DFT results

DFT-r2SCAN run on Re2 Ta1 Ti1 [No. 225] finished: lattice constant a = 6.302 Å
rev-vdW-DF2 run on Ga1 Ge2 Sb1 Te5 [No. 156], P_Te defect (next to 3 Ge and 3 Sb), 20% P-doped finished: lattice constant a = 4.051 Å, lattice constant c = 16.52 Å, mean distance from the doped site to its 6 nearest neighbours = 2.766 Å, change in volume per atom = -8.109 %
DFT-r2SCAN run on Al1 As1 Ga1 Sb1 [No. 160], Te_Sb defect, 1 out of 7 finished: lattice constant a = 4.176 Å, lattice constant c = 20.64 Å, mean distance from the doped site to its 4 nearest neighbours = 2.708 Å, change in volume per atom = 0.592 %
DFT-PBEsol run on Cu1 Sc1 Si1, thin (10-10)-oriented layer, thickness ≈ 11 Å, indices referred to the ordered cell finished: lattice constant a = 3.910 Å, lattice constant b = 6.328 Å, mean distance to the nearest neighbour = 2.531 Å, height between the outermost atoms = 9.991 Å
PBE+D3(BJ) run on HfTaS2Se2 [P2/m] finished: lattice constant a = 5.949 Å, lattice constant b = 3.505 Å, lattice constant c = 6.085 Å, density = 7.613 g/cm³, mean distance to the nearest neighbour = 2.529 Å, β of the conventional cell = 91.19 °
PBE+D3(BJ) run on Ga1 In1 Se1 Te1 [No. 1] finished: lattice constant a = 4.038 Å, lattice constant b = 7.053 Å, lattice constant c = 8.902 Å
DFT-PBEsol run on inverse perovskite K₃AuO finished: lattice constant a = 5.205 Å; vs observed: a = 5.24 Å (X-ray diffraction)
DFT-r2SCAN run on C1 N1 Nb1 Ti1 [No. 160] finished: lattice constant a = 3.081 Å, lattice constant c = 15.22 Å
DFT-PBE run on Hf1 S1 Te1, two-dimensional (2D) nanosheet finished: lattice constant a = 3.790 Å, mean distance to the nearest neighbour = 2.665 Å, height between the outermost atoms = 3.209 Å, mean distance from S to its 3 nearest neighbours = 2.544 Å
DFT-PBE run on antifluorite Be₂B [No. 225], Si_Be defect, 1 out of 32 finished: lattice constant a = 4.587 Å, mean distance from the doped site to its 4 nearest neighbours = 2.001 Å, change in volume per atom = 1.084 %
DFT-PBEsol run on Ag1 F2 Li1 [No. 194] finished: lattice constant a = 2.939 Å, lattice constant c = 11.49 Å, density = 5.902 g/cm³, mean distance to the nearest neighbour = 2.130 Å, shortest distance between two atoms = 2.020 Å
DFT-PBEsol run on O8 Pb1 Ru3 [No. 12], Bi_Ru defect (site 2 of 2), 1 out of 6 finished: lattice constant a = 9.356 Å, lattice constant b = 6.508 Å, lattice constant c = 4.700 Å, mean distance from the doped site to its 6 nearest neighbours = 2.170 Å, change in volume per atom = 5.517 %
DFT-PBEsol run on Al3 As3 Ga2 Sb2 [No. 160] finished: lattice constant a = 4.152 Å, lattice constant c = 50.93 Å, density = 4.511 g/cm³, mean distance to the nearest neighbour = 2.509 Å, shortest distance between two atoms = 2.457 Å
DFT-r2SCAN run on Hg4 Se3 Te1 [No. 156], Ag_Hg defect (site 1 of 4), 1 out of 16 finished: lattice constant a = 4.408 Å, lattice constant c = 14.61 Å, mean distance from the doped site to its 4 nearest neighbours = 2.694 Å, change in volume per atom = -1.044 %
DFT-PBEsol run on Al1 Ga1 In2 P4 [No. 8] finished: lattice constant a = 26.22 Å, lattice constant b = 4.001 Å, lattice constant c = 6.941 Å, β of the conventional cell = 95.09 °
DFT-r2SCAN run on Cd2 S3 Te3 Zn4 [No. 8], In_Cd defect (next to 2 S and 2 Te), 1 out of 6 finished: lattice constant a = 13.86 Å, lattice constant b = 4.212 Å, lattice constant c = 11.85 Å, mean distance from the doped site to its 4 nearest neighbours = 2.710 Å, change in volume per atom = 0.929 %
DFT-PBE run on Ge7 Si3 Sn2 [No. 156], In_Sn defect (next to 4 Ge), 25% In-doped finished: lattice constant a = 4.089 Å, lattice constant c = 20.52 Å, mean distance from the doped site to its 4 nearest neighbours = 2.679 Å, change in volume per atom = -0.221 %
DFT-r2SCAN run on Al2 As1 Sb1 [No. 160] finished: lattice constant a = 4.191 Å, lattice constant c = 20.59 Å
DFT-PBEsol run on NaSnSb [P63mc] finished: lattice constant a = 4.317 Å, lattice constant c = 11.51 Å, density = 4.708 g/cm³, mean distance to the nearest neighbour = 3.011 Å, shortest distance between two atoms = 2.889 Å
DFT-PBEsol run on Al1 Ga2 In1 Sb4 [No. 25] finished: lattice constant a = 4.399 Å, lattice constant b = 8.798 Å, lattice constant c = 6.242 Å
DFT-PBEsol run on Al1 Ga3 In2 N6 [No. 156] finished: lattice constant a = 3.275 Å, lattice constant c = 16.21 Å
DFT-PBEsol run on Ge1 Si7 Ti8 [No. 12], Sn_Si defect (site 2 of 5), 1 out of 14 finished: lattice constant a = 8.603 Å, lattice constant b = 7.242 Å, lattice constant c = 7.580 Å, mean distance from the doped site to its 12 nearest neighbours = 2.845 Å, change in volume per atom = 2.969 %
DFT-PBE run on Ge1 N4 Sn1 Zn2 [No. 7], Ga_Ge defect, 1 out of 4 finished: lattice constant a = 5.408 Å, lattice constant b = 5.717 Å, lattice constant c = 8.555 Å, mean distance from the doped site to its 4 nearest neighbours = 1.958 Å, change in volume per atom = 0.235 %
DFT-PBE run on B1 W2 [No. 140], Mo_W defect, biaxial ε_∥ = -2% on (001), doping level 1/16 finished: lattice constant a = 5.470 Å, lattice constant c = 4.885 Å, mean distance from the doped site to its 15 nearest neighbours = 2.756 Å, change in volume per atom = -0.066 %
DFT-PBE run on NbMoV2S8 [Pmmm] finished: lattice constant a = 3.250 Å, lattice constant b = 8.259 Å, lattice constant c = 8.331 Å, density = 4.064 g/cm³, mean distance to the nearest neighbour = 2.351 Å, mean distance from V to its 6 nearest neighbours = 2.363 Å
DFT-PBEsol run on In4Al2N5P [Cm], Zn substituting for Al (site 2 of 2), 1 in 4 finished: lattice constant a = 18.50 Å, lattice constant b = 3.371 Å, lattice constant c = 5.796 Å, mean distance from the doped site to its 3 nearest neighbours = 2.075 Å, change in volume per atom = 0.196 %
DFT-PBE run on InGa2N3 [Cmc21], Si substituting for Ga (site 2 of 2), 12.5% Si finished: lattice constant a = 3.306 Å, lattice constant b = 17.53 Å, lattice constant c = 5.377 Å, mean distance from the doped site to its 4 nearest neighbours = 1.813 Å, change in volume per atom = -0.746 %
DFT-PBEsol run on Co1 Ni1 Si4 [No. 123] finished: lattice constant a = 3.771 Å, lattice constant c = 5.332 Å
DFT-PBEsol run on O6 Pb2 Ru1 Ta1 [No. 123] finished: lattice constant a = 4.000 Å, lattice constant c = 7.956 Å, density = 10.34 g/cm³, mean distance to the nearest neighbour = 2.120 Å, mean distance from Ru to its 6 nearest neighbours = 2.006 Å
DFT-PBE run on Al1 K8 Li1 P4 [No. 12], Ge_P defect (8-fold site), 12.5% Ge-doped finished: lattice constant a = 18.44 Å, lattice constant b = 5.700 Å, lattice constant c = 9.972 Å, mean distance from the doped site to its nearest neighbour = 2.538 Å, change in volume per atom = 2.320 %
DFT-PBEsol run on O6 Re1 W1 [No. 127], Nb_W defect, 1 out of 4 finished: lattice constant a = 5.340 Å, lattice constant c = 7.607 Å, mean distance from the doped site to its 6 nearest neighbours = 1.956 Å, change in volume per atom = 0.541 %
DFT-PBE run on Ca1 F2 [No. 225], Y_Ca defect, 1 out of 8 finished: lattice constant a = 5.540 Å, mean distance from the doped site to its 8 nearest neighbours = 2.358 Å, change in volume per atom = 1.669 %